First-principles data

NaLi2PH2 (space group Pmc21) was studied in r2SCAN+rVV10, where its volume equals 12.8 Å³ per atom. Within r²SCAN, L10 TiRh is found to have a share of sunlight that a flat surface absorbs of 41 %, a plasmonic quality −ε1/ε2 at 800 nm of 0.11, a reflectance at 800 nm of 60 % and a transmittance of daylight through a film 10 nm thick of 25 %. Na2V3O6F5 (space group #9) was studied in r²SCAN, where its formation energy equals -2.74 eV per atom. Within HSE06, GeS2 (space group #26) is found to have a calculated band gap of 2.47 eV. Experimentally, GeS2 (amorphous) has an optical gap of 3.2 eV (298 K, approximate). Ba6AuInN2 (space group #8) was studied in PBEsol, where its calculated band gap equals 0.00 eV. Within r²SCAN, Ca3Rh8B6 (space group #69) is found to have a net magnetic moment of 0.00 μB per atom. Mn4Se3S (space group #166) was studied in r2SCAN+rVV10, where its hole mass in the heaviest direction equals 0.83 mₑ, its holes' distance to the next band at their edge equals 0.00 eV, its electrons' least distance to the next band, among the states near their edge equals 0.07 eV and its holes' least distance to the next band, among the states near their edge equals 0.00 eV. Within r²SCAN, NaTaNbSe4 (space group #156) is found to have a spin polarisation of the current, negative for the minority spin of 0.0 %, a lowest plasma frequency of any direction of 1.17 eV, a highest plasma frequency of any direction of 2.72 eV, a resistivity times mean free path of 28.4 10⁻¹⁶ Ω m², a resistivity times mean free path, along the best axis of 21.4 10⁻¹⁶ Ω m² and a resistivity times mean free path, along the worst axis of 83.9 10⁻¹⁶ Ω m². K3TlF4 (space group #221) was studied in LDA (remark: without LO-TO splitting), where its highest zone-center phonon frequency equals 197 cm⁻¹. CsRbSnO2 (space group #11) was studied in r2SCAN+rVV10, where its formation energy equals -1.55 eV per atom. Within r2SCAN+rVV10, Reuss's bound at 300 K, rock-salt NbC (space group #225) is found to have a Reuss bulk modulus at 300 K by r2SCAN of 305.8 GPa. When it is measured, the bulk modulus is 281 GPa (powder, synchrotron X-ray diffraction in a diamond anvil cell to 38 GPa). Li5(O2)F3 (space group #187) was studied in r²SCAN, where its calculated band gap equals 3.63 eV. NaCaHg (space group Pnma) was studied in PBEsol, where its net magnetic moment equals 0.00 μB per atom. Within r²SCAN, γ-Nb4N3 (space group I4/mmm) is found to have a net magnetic moment of 0.00 μB per atom. BaSi2O5 (space group #62) was studied in r²SCAN, where its hole mass in the heaviest direction equals 18.8 mₑ, its holes' distance to the next band at their edge equals 0.00 eV, its electrons' least distance to the next band, among the states near their edge equals 0.73 eV, its holes' least distance to the next band, among the states near their edge equals 0.00 eV, its distance from the electrons' edge to the other spin's equals 0.00 eV and its distance from the holes' edge to the other spin's equals 0.00 eV. Hg2CdS2Br2 (space group #24) was studied in r2SCAN+rVV10, where its volume equals 27.9 Å³ per atom. Within r2SCAN+D4, La2MoO6 (space group #121) is found to have a density of 5.27 g/cm³ and an energy above competing phases of 91 meV/atom. Within r²SCAN, NaTl4ScO4 (space group #82) is found to have a volume of 21.2 Å³ per atom. Within a learned potential, at 300 K with vibrations, on a structure that the potential relaxed and DFT didn't, Ho2TlGe2 (space group #127) is found to have a volume at 300 K with vibrations by a learned potential of 22.87 Å³ per atom. Within r²SCAN, YCo2Si2 (space group I4/mmm) is found to have a volume of 14.4 Å³ per atom. BiTe2 (space group #129) was studied in r2SCAN+rVV10, where its share of sunlight that a flat surface absorbs equals 32 %, its plasmonic quality −ε1/ε2 at 633 nm equals 0.39 and its reflectance at 633 nm equals 66 %. Within PBEsol, SrInN (space group #129) is found to have a formation energy of -0.53 eV per atom. LiF2 (space group #12) was studied in r2SCAN+rVV10, where its formation energy equals -2.11 eV per atom. Ca2PbSb2 (space group #164) was studied in r²SCAN, where its net magnetic moment equals 0.00 μB per atom.